Calculated properties

Within DFT-r2SCAN, Nb₄Mo₃WB₄ (niobium molybdenum tungsten boride) (space group Cm) is found to have a V/N of 12.9 Å³ per atom.
InSnBr₃ (indium tin bromide) (space group R3̄) was studied in PET-OMAD-S (machine-learned potential), where its V/N equals 36.6 Å³ per atom.
Hg₂SeTe (space group Pmn2₁) was studied in SevenNet-0 (machine-learned potential), where its V/N equals 33.9 Å³ per atom.
intermetallic HfPd₂Cu (space group P4/mmm) was studied in DFT-PBEsol, where its V/N equals 15.3 Å³ per atom.
Within DFT-r2SCAN, K2AgAuSe2 (space group Amm2) is found to have a V/N of 27.3 Å³ per atom.
Mg₈LaSb₆ (magnesium lanthanum antimonide) (space group R3̄) was studied in DFT-PBEsol, where its V/N equals 26.9 Å³ per atom.
Within PET-OMAD-S+D3(BJ) (machine-learned potential), beta-InSe (space group P63/mmc) is found to have a V/N of 27.5 Å³ per atom.
InAl4Sb5 (space group Imm2) was studied in MACE-MPA-0+D3(BJ) (machine-learned potential), where its V/N equals 29.9 Å³ per atom.
Ir2MnTe6 (space group C2/m) was studied in PET-OMat-S (machine-learned potential), where its V/N equals 23.8 Å³ per atom.
WRh8 (space group I4/mmm) was studied in MACE-MPA-0 (machine-learned potential), where its V/N equals 14.4 Å³ per atom.
Within DFT-PBEsol, intermetallic CrCo₅ (space group P1) (remark: doubtful) is found to have a V/N of 10.3 Å³ per atom.
intermetallic Ta₄WMo (space group P4/mmm) was studied in DFT-r2SCAN, where its V/N equals 17.2 Å³ per atom.
Cr₂Pt₆B (chromium platinum boride) (space group Fm3̄m) was studied in MACE-MPA-0 (machine-learned potential), where its V/N equals 14.7 Å³ per atom.
intermetallic Ca₆PdBi₂ (space group P6̄2m) was studied in DFT-r2SCAN, where its V/N equals 31.1 Å³ per atom.
intermetallic Rh₄Co (space group R3̄m) was studied in DFT-r2SCAN (remark: doubtful), where its V/N equals 13.3 Å³ per atom.
Sr4PSbI2 (space group P2/m) was studied in DFT-r2SCAN, where its V/N equals 37.6 Å³ per atom.
Within r2SCAN+rVV10, Al₂CoCu₂PtZr₂ (space group P4̄m2) is found to have a V/N of 15.0 Å³ per atom.
Within DFT-r2SCAN, intermetallic HfAgZn (space group P4/nmm) is found to have a V/N of 17.7 Å³ per atom.
BaMg₂O₈P₂ (space group P3̄) was studied in DFT (LDA), where its V/N equals 14.9 Å³ per atom.
Ir₁₂Sn₃Ge (iridium tin germanide) (space group P4̄2m) was studied in PET-OMat-S (machine-learned potential), where its V/N equals 15.7 Å³ per atom.
NiCu (space group Pnma) was studied in DFT-PBEsol, where its V/N equals 10.8 Å³ per atom.
Ba₂IrO₄ (barium iridium oxide) (space group I4/mmm) was studied in DFT-PBEsol, where its V/N equals 15.1 Å³ per atom.
Cs₂Ni₃Te₄ (cesium nickel telluride) (space group Fmmm) was studied in DFT-PBEsol, where its V/N equals 30.2 Å³ per atom.
Sc4PS4 (space group I4/m) was studied in DFT-PBEsol, where its V/N equals 19.1 Å³ per atom.
Within PET-OMat-S (machine-learned potential), Y4Co4InGa (space group P4/m) is found to have a V/N of 19.3 Å³ per atom.
MgGeSbAs (space group I212121) was studied in DFT (LDA), where its V/N equals 26.8 Å³ per atom.
BiInSb₂Te₆ (space group Pm) was studied in r2SCAN+D3(BJ), where its V/N equals 32.9 Å³ per atom.
Nb6AlGa (space group Pm-3) was studied in DFT-r2SCAN, where its V/N equals 17.3 Å³ per atom.
When Ca2GeO4 (Pnma) is measured, the volume is 14.46 Å³/atom (295 K, diffraction). Within rigid-ion Morse (force field), K2NiF4-type Ca2GeO4 (space group I4/mmm) is found to have a V/N of 11.7 Å³ per atom.
Within OFR2, HfNb2B4 (space group Immm) is found to have a V/N of 10.7 Å³ per atom.
intermetallic TaTiW₂Mo₂ (space group I4/mmm) was studied in DFT-HSE06, where its V/N equals 15.9 Å³ per atom.
Within PET-OMat-S+D3(BJ) (machine-learned potential), intermetallic Rb₂NiBi₂ (space group Cmcm) is found to have a V/N of 33.7 Å³ per atom.